Calculated properties

| crystal | space group | case | functional | remark | highest phonon wavenumber at q = 0 (without LO–TO splitting) [1/cm] | experimental value |
|---|---|---|---|---|---|---|
| BaPt3Si2 | P6/mmm | - | DFT (PBEsol) | without LO-TO splitting | 355 | - |
| Cd3Hg3S4Te2 | P3m1 | - | Stillinger-Weber (force field) | without LO-TO splitting | 363 | - |
| MgO | R3m | on the lattice of ZnO | DFT (PBEsol) | without LO-TO splitting | 647 | unstrained MgO (rocksalt, Fm-3m): highest zone-centre phonon = 396 cm⁻¹ (single crystal, 300 K, infrared spectroscopic ellipsometry) |
| Cs2VI3F | Immm | uniaxial ε_[010] = +3%, ε⊥ = 0 | DFT (PBEsol) | without LO-TO splitting | 275 | - |
| RbScGeCl6 | P312 | -2.25% biaxial strain in the (10-10) plane, other dimensions held | DFT (r2SCAN) | without LO-TO splitting | 314 | - |
| W2N | P63/mmc | - | PET-OMAD-S (machine-learned potential) | without LO-TO splitting | 583 | - |
| Mg2SnSiN4 | I-42m | at p = 8 GPa | DFT (r2SCAN) | without LO-TO splitting | 828 | - |
| CdZn2Te3 | P3m1 | at p = 1.5 GPa | PET-OMat-S (machine-learned potential) | without LO-TO splitting | 185 | - |
| TlCd2BO3BrCl | R3 | - | DFT (r2SCAN) | without LO-TO splitting | 1246 | - |
| Cu2CdGeS2Se2 | Fmm2 | under biaxial strain of -2.4% in the (001) plane | CAM-B3LYP | without LO-TO splitting | 377 | - |
| In2ScAlAs4 | R3m | - | PET-OMAD-S (machine-learned potential) | without LO-TO splitting | 350 | - |
| Fe6SnGe | P4/mmm | same cell size and shape as Fe6AlGe | hybrid DFT (HSE06) | without LO-TO splitting | 314 | - |
| GeMo3C3Sn | Amm2 | - | DFT (r2SCAN) | without LO-TO splitting | 705 | - |
| SrAl2O4 | Pnma | - | DFT (PBEsol) | without LO-TO splitting | 749 | - |
| NbZr2TiN4 | Pmm2 | - | PET-OMat-S (machine-learned potential) | without LO-TO splitting | 563 | - |
| cubic perovskite CsMgCl3 | Pm-3m | at p = 4 GPa | DFT (r2SCAN) | without LO-TO splitting | 304 | - |